compound & space group & experimental value & functional & remark & computed band gap [eV] \\
\hline
silver tetrathiophosphate & I-43m & Ag3PS4 (Pmn21): optical gap 2.43 eV (at room temperature, by diffuse reflectance) & r²SCANh & - & 2.09 \\
NaAgAl2Te4 & I-4 & - & HSE & - & 2.44 \\
Na2CrCl4 & P2_1/c & - & r²SCAN+U+rVV10 & - & 1.73 \\
Cs3Sb2F9 & P-3m1 & - & HSE & - & 3.94 \\
Ni3Al6Si & R-3m & - & GGA-PBE & - & 0.00 \\
Ag3O & P-31m & - & TASK & - & 0.00 \\
Lu5Ta3O6N6 & P1 & - & HSE & - & 3.70 \\
BaNiPdP2 & P4/nmm & - & r²SCAN & - & 0.00 \\
Ba2CoSbO6 & P4mm & - & HSE & - & 3.12 \\
BiAsO3 & P-1 & - & HSE & - & 2.94 \\
ordered Mg0.5Zn0.5S & Pna2_1 & - & r²SCANh & - & 4.11 \\
potassium dicyanamide & P-62m & - & HSE & - & 3.65 \\
Cs2AgIrF6 & Fm-3m & - & HSE & - & 3.58 \\
ordered PSe0.5S0.5 & Cc & - & r²SCAN+D4 & - & 2.23 \\
AgNiF3 & R-3 & - & r²SCAN+U & - & 2.02 \\
ordered CdTe0.5Se0.5 & I-42d & - & HSE & - & 1.41 \\
LiSc2SbO6 & P21/c & - & HSE & - & 5.57 \\
Pd3S4Cl2 & C2/m & - & HSE & - & 1.49 \\
LaFe3Ni2 & P6/mmm & - & r²SCAN & - & 0.00 \\
potassium perrhenate & I4_1/a & - & HSE & - & 5.88 \\
KBiO2 & Fdd2 & - & HSE & - & 3.62 \\
Ti2SBr4 & Cm & - & r²SCAN+rVV10 & - & 0.42 \\
Na3NdO3 & Imma & - & r²SCAN & 4f levels left out & 2.92 \\
Pb2PtBr6 & P21/c & - & r²SCAN+rVV10 & - & 1.58 \\
TiSiAs & I4/mmm & - & r²SCAN+rVV10 & - & 0.00 \\
ordered Hf0.4Zr0.6O2 & C2/m & - & r²SCAN & - & 3.99 \\
TeSeO3 & Pnma & - & HSE & - & 1.62 \\
LiCa2Ga & Fm-3m & - & HSE & - & 0.00 \\
Pd4HgZn2Sn & P4/mmm & - & r²SCAN & - & 0.00 \\
PtSi2P2 & P2_1/c & - & HSEsol & - & 0.00 \\
Cs2MnSe2 & Ibam & - & GGA-PBE & - & 1.82 \\
MnF3 & C2/c & - & r²SCAN+U & - & 0.62 \\